Simulation summary

Formula & Symmetry & Functional & Result & expt. \\
\hline
Sr$_2$HfTiO$_6$ & P2$_1$/c & r²SCAN & crystal density 6.46 g/cc; E$_{hull}$ (compound itself excluded from the hull) 12 meV/atom; cohesive energy 6.71 eV per atom & - \\
Lu2Ni3P4 & P-4m2 & r²SCAN & crystal density 8.25 g/cc; E$_{hull}$ (compound itself excluded from the hull) 14 meV/atom; cohesive energy 5.09 eV per atom; electronic density of states at the Fermi level N(E$_F$) 0.29 per eV per atom & - \\
Na$_5$MgSiAs & P$\bar{6}$m2 & GGA-PBE & mean atomic volume 24.6 A^3/atom & - \\
TlInSi$_2$Se$_6$ & P1 & r2SCAN+rVV10 & crystal density 5.20 g/cc; E$_{hull}$ (compound itself excluded from the hull) -18 meV/atom; cohesive energy 3.67 eV per atom & - \\
Rb2CrO3 & C2/m & r2SCAN+U & ΔH$_f$ -1.98 eV per atom & - \\
ZrNi$_2$Be$_2$Si & P$\bar{6}$2m & r²SCAN & modulus of elasticity in shear 81 GPa; Young's modulus E 209 GPa & - \\
Cs$_2$Te$_3$ & Fmmm & GGA-PBE & mean atomic volume 53.1 A^3/atom & - \\
V$_2$Ir$_6$B & Fm$\bar{3}$m & r²SCAN & crystal density 17.37 g/cc; E$_{hull}$ (compound itself excluded from the hull) 122 meV/atom; cohesive energy 6.88 eV per atom; electronic density of states at the Fermi level N(E$_F$) 0.69 per eV per atom & - \\
Li$_{11}$O$_2$Br$_7$ & I4/mmm & GGA-PBE & mean atomic volume 17.1 A^3/atom & - \\
KAg2SbS4 & I-42m & HSE & calculated band-gap energy 1.28 eV & - \\
Cs3SrCa2Bi3 & Cmme & GGA-PBE & crystal density 4.58 g/cc; E$_{hull}$ (compound itself excluded from the hull) 3 meV/atom; cohesive energy 2.42 eV per atom & - \\
BaAgP & P$\bar{6}$m2 & HSE & magnetic moment 0.00 μB/atom & - \\
Fe$_5$GeTe$_2$ & I4/mmm & r2SCAN+rVV10 & crystal density 7.36 g/cc; E$_{hull}$ (compound itself excluded from the hull) 59 meV/atom; cohesive energy 4.25 eV per atom; electronic density of states at the Fermi level N(E$_F$) 0.65 per eV per atom & - \\
HfCoGe & Pnma & GGA-PBE & mean atomic volume 15.3 A^3/atom & - \\
PdAg2S & Cmcm & r²SCAN & mean atomic volume 17.4 A^3/atom & - \\
hexagonal Li2O2 & P63/mmc & r2SCANh & mean atomic volume 7.9 A^3/atom & volume = 8.37 Å³/atom (diffraction) \\
Ba$_3$Zr$_2$O$_5$(O$_2$)$_2$ & Cmce & r2SCAN+rVV10 & ΔH$_f$ -3.00 eV per atom & - \\
CoFeO$_2$(OH)$_2$ & P2$_1$/c & r2SCAN+U & modulus of elasticity in shear 115 GPa; Young's modulus E 286 GPa & - \\
Hg$_2$NiPdS$_4$ & P$\bar{1}$ & r2SCAN+rVV10 & mean atomic volume 20.1 A^3/atom & - \\
BaLaTiMoO$_6$ & Pc & r²SCAN & maximum magnetic moment on an individual atom 1.39 μB; volume magnetization μ$_{0M}$ 0.00 T; lowest energy among non-FM spin configurations, referenced to FM -99 meV per magnetic atom & - \\
Li$_4$GeS$_4$ & P$\bar{1}$ & r²SCAN & mean atomic volume 19.1 A^3/atom & Li4GeS4 (Pnma): volume = 18.59 Å³/atom (diffraction) \\
Li$_3$Ru$_2$ZnP$_3$ & P4/nmm & r²SCAN & ΔH$_f$ -0.71 eV per atom & - \\
Cu$_4$VSeCl$_6$ & F$\bar{4}$3m & r2SCAN+U & maximum magnetic moment on an individual atom 2.48 μB; volume magnetization μ$_{0M}$ 0.04 T; abs(P(E$_F$)) 97 %; lowest energy among non-FM spin configurations, referenced to FM 104 meV per magnetic atom & - \\
NpFeSi & Pnma & r²SCAN & maximum magnetic moment on an individual atom 3.39 μB; volume magnetization μ$_{0M}$ 0.00 T; abs(P(E$_F$)) 0.0 % & - \\
BaPdCl$_4$ & Pbcn & r2SCAN+rVV10 & Cl$_2$ release energy 2.14 eV per molecule; mass loss as Cl$_2$ in the first decomposition step 18.4 % & - \\
TlAuS$_2$ & P2/c & HSE & calculated E$_g$^dir 1.47 eV & - \\
Cs$_2$MnCl$_4$F$_2$ & I4/mmm & r2SCAN+U+rVV10 & degree of spin polarisation of a current flowing in the best direction 0.0 %; max. AM spin splitting 0.00 eV; mean altermagnetic spin-splitting energy ⟨ΔE⟩ 0.000 eV & - \\
LiCr$_2$O$_4$ & P2$_1$/c & PBE+U & ΔH$_f$ -2.23 eV per atom & - \\
K$_2$AgBSe$_4$ & P$\bar{1}$ & r2SCAN+rVV10 & mean atomic volume 31.8 A^3/atom & - \\
SrSnN$_2$ & R$\bar{3}$m & r²SCAN & ΔH$_f$ -0.41 eV per atom & - \\
matlockite-type BaClF & - & r2SCAN0 & calculated E$_g$^dir 7.88 eV; crystal density 4.57 g/cc; E$_{hull}$ (compound itself excluded from the hull) -54 meV/atom & density = 4.51 g/cm³ (tetragonal, 291 K) \\
Li$_3$MgCuSn$_2$ & R3m & r²SCAN & crystal density 4.52 g/cc; cohesive energy 2.67 eV per atom; electronic density of states at the Fermi level N(E$_F$) 0.22 per eV per atom & - \\